{"formula": "CsVBr3", "sg": "P63/mmc", "case": "transition: Néel", "xc": "PBE+U linear response", "Curie-Weiss temperature by linear response [K]": -276}
{"formula": "PbGeTeSe", "sg": "Pmn21", "xc": "DFT-PBE", "theoretical least direct gap [eV]": 0.52}
{"formula": "YPd4AuAl2", "sg": "I4/mmm", "xc": "DFT-r2SCAN", "volume [Å³/atom]": 16}
{"formula": "N4S4F4", "sg": "P-421c", "xc": "r2SCAN+D4", "formation energy [eV/atom]": -0.4}
{"formula": "Sr5TeS4", "sg": "R-3m", "xc": "DFT-r2SCAN", "theoretical least direct gap [eV]": 2.43}
{"formula": "GaAlP2", "sg": "I-42d", "xc": "r2SCAN with spin-orbit coupling", "valley splitting of the valence edge in r2SCAN [meV]": 0.000}
{"formula": "NaLaAu2", "sg": "Cmcm", "xc": "DFT-PBE", "density [g/cm³]": 8.94, "energy above competing phases [meV/atom]": 54, "cohesive energy [eV/atom]": 3.43, "states at Fermi level [per eV per atom]": 0.62}
{"formula": "NaAlTe2", "sg": "Pna21", "xc": "DFT-HSE06", "formation energy [eV/atom]": -0.8}
{"formula": "K2AgFeF6", "sg": "Fm-3m", "xc": "r2SCAN+U", "formation energy [eV/atom]": -2.6}
{"formula": "RbSc(SeO3)2", "sg": "P63mc", "xc": "DFT-r2SCAN", "volume [Å³/atom]": 17, "measured": "volume 16.57 Å³/atom (298 K, diffraction)"}
{"formula": "Y3PtIn5", "sg": "P-62m", "case": "treated as non-magnetic", "xc": "DFT-r2SCAN", "density [g/cm³]": 7.95, "cohesive energy [eV/atom]": 4.13, "states at Fermi level [per eV per atom]": 0.269}
{"formula": "La2PdPtGe6", "sg": "P4mm", "xc": "DFT-r2SCAN", "density [g/cm³]": 8.30, "energy above competing phases [meV/atom]": 6, "cohesive energy [eV/atom]": 4.84, "states at Fermi level [per eV per atom]": 0.23}
{"formula": "Cs2CuBr2Cl2", "sg": "I4/mmm", "xc": "r2SCAN+rVV10", "remark": "the magnetic order is undecided", "largest atomic moment [μB]": 0.55, "magnetisation [T]": 0.05, "size of the spin polarisation at Fermi level [%]": 100, "lead of parallel spins over the best other order [meV per magnetic atom]": 0.0}
{"formula": "KGaGe2S6", "sg": "P1", "xc": "r2SCAN+rVV10", "volume [Å³/atom]": 24}
{"formula": "GeV5O12", "sg": "Cmmm", "xc": "DFT-r2SCAN", "largest atomic moment [μB]": 0.84, "magnetisation [T]": 0.00, "lead of parallel spins over the best other order [meV per magnetic atom]": -6}
{"formula": "Mn6AgZnC2", "sg": "Fm-3m", "xc": "DFT-r2SCAN", "largest atomic moment [μB]": 3.14, "magnetisation [T]": 1.84, "size of the spin polarisation at Fermi level [%]": 4, "lead of parallel spins over the best other order [meV per magnetic atom]": 10}
{"formula": "Cs2LuInBr6", "sg": "P21/c", "xc": "r2SCAN+rVV10", "volume [Å³/atom]": 38}
{"formula": "half-Heusler LiMgSb", "xc": "DFT-r2SCAN", "volume [Å³/atom]": 24}
{"formula": "W4MoGaB2", "sg": "I4/mcm", "xc": "DFT-r2SCAN", "formation energy [eV/atom]": -0.2}
{"formula": "YRhIn5", "sg": "P4/mmm", "xc": "DFT-PBE", "density [g/cm³]": 7.75, "energy above competing phases [meV/atom]": -16, "cohesive energy [eV/atom]": 3.50, "states at Fermi level [per eV per atom]": 0.35}
{"formula": "KPt2Zn2", "sg": "I4/mmm", "xc": "DFT-r2SCAN", "formation energy [eV/atom]": -0.3}
{"formula": "Li2MnBr4", "sg": "Cmmm", "xc": "r2SCAN+U+rVV10", "formation energy [eV/atom]": -1.5}
{"formula": "CsMgP", "sg": "P4/nmm", "xc": "DFT-HSE06", "magnetic moment [μB/atom]": 0.0}
{"formula": "Lu3Pt5Al6", "sg": "Immm", "xc": "DFT-r2SCAN", "density [g/cm³]": 11.50, "cohesive energy [eV/atom]": 5.69, "states at Fermi level [per eV per atom]": 0.386}